Calculations on Li$_4$TiCO$_6$ (space group C2) (-3% biaxial strain parallel to (001), zero out-of-plane strain) with r²SCAN yield a computed band gap of 4.81 eV. Calculations on KLiHI (space group P4mm) ((100) in-plane biaxial strain of +3%) with HSE06@PBE yield a computed band gap of 4.50 eV. Calculations on tetragonal BaPbO$_3$ (space group I4/mcm) with GGA-PBEsol yield a density of 8.347 g/cm³, a mean distance to the nearest neighbour of 2.283 Å, a lattice constant a of 5.991 Å, a lattice constant c of 8.702 Å and a shortest distance from Pb to another atom of 2.163 Å. As measured, BaPbO3 (perovskite type) has a density of 8.352 g/cm³ (X-ray cell volume). Calculations on simple cubic As with optB88-vdW yield a volume of 21.4 Å³/atom. Experiment gives As (R-3m) a volume of 21.53 Å³/atom (diffraction). Calculations on 6H-SiC (space group P63mc) (+2.4% biaxial strain in the (11-20) plane) with PET-OMat-S (machine-learned potential) yield an energy relative to the unstrained cell of 19.05 meV/atom and a mean in-plane stress, positive in tension of 11.69 GPa. Calculations on a sheet of Pb2SSe (-2% uniaxial strain in its plane, at right angles to a shortest lattice vector) with GGA-PBEsol (remark: doubtful) yield an electron affinity of 3.18 eV. Calculations on Ga$_3$AlN$_4$ (space group P3m1) (ε_[0001] = -1.5%, uniaxial) with GGA-PBE yield a lattice constant a of 3.204 Å, a lattice constant c of 10.23 Å, a density of 5.332 g/cm³, a mean distance to the nearest neighbour of 1.936 Å, a shortest distance from Ga to its first shell of neighbours of 1.953 Å and a longest distance from Ga to its first shell of neighbours of 1.968 Å. Calculations on 3R-WS2 (space group R3m) (-4.5% biaxial strain in the (0001) plane) with PBE0@PBE yield a computed smallest direct gap of 3.401 eV. When unstrained WS2 (3R, R3m) is measured, the smallest direct gap is 2.06 eV (77 K, A exciton transition energy, exciton binding not added). Calculations on ZnSiO3 (space group Cm) with GGA-PBE yield a volume of 10.9 Å³/atom. As measured, ZnSiO3 (C2/c) has a volume of 11.05 Å³/atom (diffraction). With PBE+U, we obtain for SbFeO3 (space group R3c) (+2.25% shear strain between [11-20] and [0001]) a net moment of 0.00 μB/atom. With GGA-PBE, we obtain for Li2TaNbO6 (space group R-3) (-0.75% uniaxial strain along [0001]) a volume of 10.8 Å³/atom. With GGA-PBE, we obtain for TaNbCo6 (space group P4/mmm) (at 4 GPa) a volume of 11.8 Å³/atom.